Simulation summary

Calculations on Hg$_3$AsO$_4$ (space group P2$_1$/c) with r²SCAN yield a volume of 17.4 Å³/atom. Experimentally, it has a volume of 16.99 Å³/atom (diffraction).
With r²SCAN, we obtain for In$_4$Ag$_2$Sc (space group P4/mmm) a permittivity at 633 nm (ε1) of -5.6 and a permittivity at 633 nm (ε2) of 25.
Calculations on Ag2HgSCl2 (space group Cmc21) with r²SCAN+rVV10 yield a field gradient Vzz (Ag) of 8.70 ×10²¹ V/m², a field gradient's asymmetry (Ag) of 0.69, a field gradient Vzz (S) of -9.49 ×10²¹ V/m², a field gradient's asymmetry (S) of 0.16, a quadrupole coupling size (S) of 15.9 MHz and a highest NQR line (S) of 8.00 MHz.
Calculations on SnZnCo (space group Pnma) with r²SCAN yield a field gradient Vzz (Co) of -2.22 ×10²¹ V/m², a field gradient's asymmetry (Co) of 0.39, a quadrupole coupling size (Co) of 22.5 MHz, a highest NQR line (Co) of 4.75 MHz, a field gradient Vzz (Zn) of 7.18 ×10²¹ V/m² and a field gradient's asymmetry (Zn) of 0.80.
With r²SCAN, we obtain for Au$_3$Nd$_{10}$As$_8$O$_{10}$ (space group I4/m) an electrons per atom (filled shells, As 4p) of 3.6, a band centre from the Fermi level (filled shells, As 4p) of -3.06 eV, an electrons per atom (filled shells, O 2p) of 4.8 and a band centre from the Fermi level (filled shells, O 2p) of -4.54 eV.
Calculations on PS$_2$ (space group C2) with r²SCAN+rVV10 yield an elastic constant (C11) of 112 GPa, an elastic constant (C12) of 22.0 GPa, an elastic constant (C13) of 10.0 GPa, an elastic constant (C22) of 24.8 GPa, an elastic constant (C23) of 5.5 GPa and an elastic constant (C33) of 22.2 GPa.
Calculations on the Mössbauer hyperfine parameters of 121Sb in CuUSb$_2$ (space group P2$_1$/m) with r²SCAN yield a mean isomer shift against InSb of 0.37 mm/s.
With HSE06, we obtain for Ru$_2$FrO$_8$ (space group R$\bar{3}$m) a calculated band gap of 0.00 eV.
Calculations on BaAs$_2$O$_6$ (space group P6$_3$/mcm) with r²SCAN yield a bulk over shear modulus of 2.10, a longitudinal sound speed of 6.10 km/s, a transverse sound speed of 3.29 km/s, a mean sound speed of 3.68 km/s, a Debye temperature of 459 K and a minimum lattice thermal conductivity of 1.2 W/(m K).
With r²SCAN, we obtain for Al$_2$Rh$_4$CrSc (space group P4/mmm) a mean Bader charge (Sc) of 1.58 e, a mean Bader charge (Cr) of 0.95 e, a mean Bader charge (Rh) of -1.52 e and a mean Bader charge (Al) of 1.77 e.
Calculations on Pt$_3$LaP (space group I4mm) with r²SCAN yield a formation energy of -1.11 eV/atom.
With r²SCAN, we obtain for Na$_3$B$_6$O$_{10}$Br (space group Pnma) an electron effective mass of 0.54 m_e.
Calculations on AuPtPd (space group P3m1) with r²SCAN yield a states at the Fermi level per eV per atom of its element (Pd 4d) of 1.44, a states at the Fermi level per eV per atom of its element (Pt 5d) of 1.31 and a states at the Fermi level per eV per atom of its element (Au 5d) of 0.23.
Calculations on Au$_2$NiLa$_2$ (space group C2/m) with r²SCAN yield an electrons per atom (filled shells, Au 5d) of 9.6 and a band centre from the Fermi level (filled shells, Au 5d) of -5.00 eV.
With r²SCAN, we obtain for GaZnY$_2$ (space group P4/mmm) a colour CIELAB (L*) of 80, a colour CIELAB (a*) of 0.00, a colour CIELAB (b*) of -1 and a colour CIELAB (C*) of 1.
Calculations on Bi$_2$OSe$_2$ (space group Ibam) with r²SCAN yield a density of 8.12 g/cm³.
Calculations on the Mössbauer hyperfine parameters of 119Sn in SnScCuSe$_2$S (space group Cmcm) with r²SCAN yield an isomer shift against CaSnO3 or SnO2 (Sn) of 3.97 mm/s, a quadrupole splitting (Sn) of 0.26 mm/s, a field gradient Vzz (Sn) of -2.98 ×10²¹ V/m² and a field gradient's asymmetry (Sn) of 0.52.
Calculations on RhCoRbCl$_6$ (space group C2) with HSE06 yield a calculated band gap of 3.47 eV.
Calculations on Ga$_6$RhTi$_5$ (space group Immm) with r²SCAN yield a mean Bader basin volume (Ti) of 11.6 Å³, a mean Bader basin volume (Rh) of 18.9 Å³ and a mean Bader basin volume (Ga) of 17.6 Å³.
Calculations on Cd2BrCl3 (space group Pm) with r²SCAN+rVV10 yield an electron mass within layers of 0.35 m_e, an electron density of states mass of 0.35 m_e, an effective density of conduction states at 300 K of 5.3e+18 per cm³, a distance to the next conduction band of 0.77 eV, a hole mass of 2.0 m_e and a hole mass within layers of 1.6 m_e.
Calculations on Cu2Hg2SF6 (space group Fd-3m) with r²SCAN yield an absorption of a small sphere in water (400 to 700 nm) of 2.1 μm²/μm³ and an absorption of a small sphere in water (700 to 1350 nm) of 1.4 μm²/μm³.
With r²SCAN+U shifted to the HSE06 gap, we obtain for Mn$_3$Cd$_2$O$_8$ (space group C2/m) a refractive index at 589 nm (nearly perpendicular to the bc plane) of 2.36, a refractive index at 589 nm (along b) of 2.52 and a refractive index at 589 nm (at 6° from c) of 2.53.
With r²SCAN, we obtain for Mg2Pd8Ga (space group C2/m) a volume of 15.1 Å³/atom.
With r²SCAN, we obtain for Ta2Nb10RuAu3 (space group Pmmm) a plasma frequency of 2.50 eV, a rms Fermi velocity of 1.86 ×10⁵ m/s, a resistivity times mean free path of 17.1 ×10⁻¹⁶ Ω m², a lowest plasma frequency of 2.40 eV, a highest plasma frequency of 2.57 eV and a resistivity times mean free path along best axis of 16.2 ×10⁻¹⁶ Ω m².
Calculations on Li$_2$S·5H$_2$O (space group Cmcm) with r²SCAN+rVV10 yield an electron mass within layers of 0.43 m_e, an electron density of states mass of 0.46 m_e, an effective density of conduction states at 300 K of 7.9e+18 per cm³, a distance to the next conduction band of 1.34 eV, a hole mass of 7.3 m_e and a hole mass within layers of 5.4 m_e.
Calculations on ordered PdIn$_{0.25}$Ga$_{0.75}$ (space group R3) with r²SCAN yield a reflectance (450 nm) of 53 %, a reflectance (550 nm) of 61 %, a reflectance (633 nm) of 59 % and a reflectance (650 nm) of 58 %.
Calculations on La$_2$OSe$_2$ (space group P2$_1$/c) with r²SCAN yield an elastic constant (C44) of 36.6 GPa, an elastic constant (C55) of 28.2 GPa, an elastic constant (C66) of 41.6 GPa, an elastic constant (C15) of -7.0 GPa, an elastic constant (C25) of -2.7 GPa and an elastic constant (C35) of -5.2 GPa.
With r²SCAN, we obtain for ScNi3Al9 (space group R32) a permittivity at 633 nm (ε1) of 11 and a permittivity at 633 nm (ε2) of 23.
Calculations on ordered Sr$_{0.75}$Ca$_{0.25}$FeO$_3$ (space group Amm2) with r²SCAN+U yield a resistivity times mean free path along worst axis of 32.8 ×10⁻¹⁶ Ω m² and a spin polarisation of current of 100 %.
With r²SCAN, we obtain for CsCl-type BeRh a permittivity at 633 nm (ε1) of -11 and a permittivity at 633 nm (ε2) of 6.3.
With r²SCAN, we obtain for Co$_7$Mg$_4$Sb$_6$ (space group Im$\bar{3}$m) a states at the Fermi level per eV per atom of its element (Co 3d) of 0.41, a states at the Fermi level per eV per atom of its element (Sb 5s) of 0.012 and a states at the Fermi level per eV per atom of its element (Sb 5p) of 0.12.
With r²SCAN+rVV10, we obtain for Y7C2Bi3 (space group Cmmm) a magnetic moment of 0.00 μB/atom.